We ran r2SCAN+SOC on rock-salt indium(III) arsenide (Fm-3m) and found that its density of states within about 0.4 eV of the Fermi energy is 0.523 states/eV per atom. We ran r2SCAN on Mo<sub>3</sub>N<sub>4</sub>Zr<sub>3</sub> (R32) and found that its a-axis length is 5.296 Å and its unit-cell parameter c is 15.71 Å. When the (010) face of RuSiTa (P2<sub>1</sub>/m) (slab thickness = 5.6 Å) is calculated with PBEsol+DMFT, the max. long-lived d moment (PM state) is 0.169 μ_B, the max. d-shell μ<sub>inst</sub> is 1.506 μ_B and the quasiparticle mass enhancement is 1.082. We ran r2SCAN+D3(BJ) on ordered FrBr<sub>0.8</sub>I<sub>0.2</sub> (Immm) and found that its CBM effective mass is 0.34 m_e. We ran r2SCAN on RuPt8 (I4/mmm) and found that its atomic volume is 15 Å3/atom. We ran r2SCAN on a neutral Ni-on-Si antisite in HfNi4Si2 (P42/mnm) (28-atom cell) and found that its mean outward relaxation of the nearest neighbours around the defect is 0.033 Å and its largest atomic shift in the host crystal is 0.146 Å. When AgLaZn<sub>2</sub> (Pnma) is calculated with r2SCAN, the density of states within about 0.4 eV of the Fermi energy is 0.667 states/eV per atom. When the (100) face of Al<sub>2</sub>InZn<sub>2</sub> (I4/mmm) (slab thickness = 9.9 Å) is calculated with BEEF-vdW (remark: doubtful), the density of states within about 0.2 eV of the Fermi energy is 0.462 states/eV per atom. We ran r2SCAN+SOC on a neutral Ga-on-Pd antisite in BaPdGa6 (P4/mmm) (32-atom cell) and found that its density of states within about 0.4 eV of the Fermi energy is 0.265 states/eV per atom. We ran HSE06 on a neutral vacant Cu site (Va<sub>Cu</sub>) in Cu<sub>3</sub>La<sub>2</sub>Si (P6<sub>3</sub>/mmc) (36 atoms/cell) and found that its density of states within about 0.4 eV of the Fermi energy is 0.339 states/eV per atom. We ran r2SCAN on the (110) surface of Sc2ZnN (Cmcm) (9.3 Å film) and found that its density of states within about 0.2 eV of the Fermi energy is 0.666 states/eV per atom. When the (110) face of Mn<sub>5</sub>MoV<sub>4</sub> (P4/mmm) (slab thickness = 4.0 Å) is calculated with r2SCAN, the calculated band gap E<sub>g</sub> is 0.0 eV. We ran HSE06 on FeCo4Ni8 (C2/m) and found that its calculated band gap E<sub>g</sub> is 0.0 eV. We ran r2SCAN on the (11-20) face of Au<sub>2</sub>Ga<sub>2</sub>SnSr (P-3m1) (slab thickness = 6.8 Å) and found that its E<sub>surf</sub> is 0.7 J/m^2. We ran r2SCAN+D3(BJ) on the (11-20) surface of InAl3P3Sb (R3m) (8.1 Å film) (remark: doubtful: it includes the strain energy of another functional's geometry) and found that its E<sub>surf</sub> is 0.9 J/m^2. We ran MACE-MPA-0 (machine-learned potential) on Br<sub>2</sub>CsIn (C2/c) (remark: doubtful: it relaxed to a cell whose proportions differ from the given one's by over 8%) and found that its Hill shear modulus is 2.94 GPa, its E<sub>VRH</sub> is 7.88 GPa, its ν<sub>VRH</sub> is 0.340, its polycrystalline longitudinal sound velocity is 1.834 km/s, its isotropic aggregate V<sub>S</sub> is 0.903 km/s and its Debye characteristic temperature from elastic data is 83.70 K. When the (11-20) face of Al<sub>3</sub>As<sub>3</sub>InP (R3m) (slab thickness = 6.1 Å) is calculated with HISS, the EA is 4.8 eV. We ran HSE06 on ordered Cs<sub>0.4</sub>Li<sub>0.6</sub>Br (C2/m) and found that its separation of the closest pair of atoms is 2.475 Å. We ran r2SCAN on a substitutional Ni impurity at the Fe site (Ni<sub>Fe</sub>) in FeIrTi<sub>2</sub> (Fm-3m) (1 of 8 replaced) (remark: doubtful: the cells may be in different spin or electronic states, so their differences needn't come from the stated change) and found that its spin polarization near E<sub>F</sub> is 32.67 % and its total spin moment m<sub>s</sub> of the cell is 5.388 μ_B. We ran PBEsol on a (311) thin film of Li<sub>2</sub>O (lithia) (~14 Å thick, outermost Li replaced by Cu) and found that its mean nearest-neighbour distance is 1.883 Å, its distance between the outermost atomic planes is 14.81 Å and its shortest interatomic distance between a substituted site and the remainder of the film is 1.795 Å. When a neutral Cu interstitial in Rb2CdNiF6 (Fm-3m) (30-atom cell) is calculated with r2SCAN (remark: not the ground state), the largest atomic shift in the host crystal is 1.163 Å. When a substitutional Bi impurity at the Sn site (Bi<sub>Sn</sub>) in As<sub>4</sub>Si<sub>2</sub>Sn (P-42m) (1 of 4 replaced) is calculated with HSE06 (remark: doubtful: it includes the strain energy of another functional's geometry), the substitution energy is 1.0 eV. When a substitutional As impurity at the Ge site (As<sub>Ge</sub>) (next to 2 Ge, 4 Mo and 5 Ti) in Ge<sub>5</sub>Mo<sub>2</sub>Ti<sub>4</sub> (C2/c) (1 of 20 replaced) is calculated with HSE06, the substitution energy is 0.0 eV. Measurements on NaNb3O8 (Pmmn) find a = 3.784, b = 8.771, c = 10.16 Å (diffraction, on the paper's own axes). We ran r2SCAN on NaNb3O8 (Pmmn) and found that its a-axis length is 3.781 Å, its b is 8.802 Å and its unit-cell parameter c is 10.25 Å. When a neutral As-on-Ga antisite (site 1 of 4) in Ga7As6Sb (Imm2) (28-atom cell) is calculated with HSE06, the calculated largest gap near E<sub>F</sub> is 0.403 eV and the calculated HOMO-LUMO energy gap ΔE<sub>HL</sub> is 0.403 eV. When a substitutional In impurity at the Sn site (In<sub>Sn</sub>) in ordered Sn<sub>0.125</sub>Ge<sub>0.625</sub>Si<sub>0.25</sub> (Pmm2) (1 of 4 replaced) is calculated with LDA (remark: doubtful: it includes the strain energy of another functional's geometry), the substitution energy is 0.5 eV. When the (11-20) face of CoCuIn<sub>3</sub> (P3m1) (slab thickness = 6.6 Å) is calculated with r2SCAN, the mean nearest-neighbour distance is 2.600 Å, the film thickness t from the outermost nuclear positions is 4.739 Å and the separation of the closest pair of atoms is 2.520 Å. We ran PBEsol on Mo substituting for Ta in wolframite-type ScTaO4 (P2/c) (1 in 4) and found that its total spin moment m<sub>s</sub> of the cell is 1 μ_B and its highest spin magnetic moment among all atomic sites is 0.520 μ_B. We ran SCAN+rVV10 on a 2D sheet of MgO<sub>2</sub>Sn (Pmm2) (1-layer) (remark: doubtful) and found that its VBM depth below vacuum is 4.8 eV. We ran rVV10 on Pt<sub>3</sub>S<sub>5</sub>Te (Cm) and found that its density of states within about 0.2 eV of the Fermi energy is 0.115 states/eV per atom, its Hill shear modulus is 32.10 GPa, its E<sub>VRH</sub> is 79.24 GPa and its ν<sub>VRH</sub> is 0.234. We ran PBEsol+U on a neutral vacant Li site (Va<sub>Li</sub>) (4-fold site) in Cs<sub>2</sub>Li<sub>2</sub>O<sub>4</sub>Ti (P-1) (36 atoms/cell) and found that its total spin moment m<sub>s</sub> of the cell is 1 μ_B and its highest spin magnetic moment among all atomic sites is 0.186 μ_B. We ran PBEsol on the (010) face of ClK<sub>2</sub>N<sub>2</sub> (C2/m) (slab thickness = 8.4 Å) and found that its work function Φ is 1.7 eV.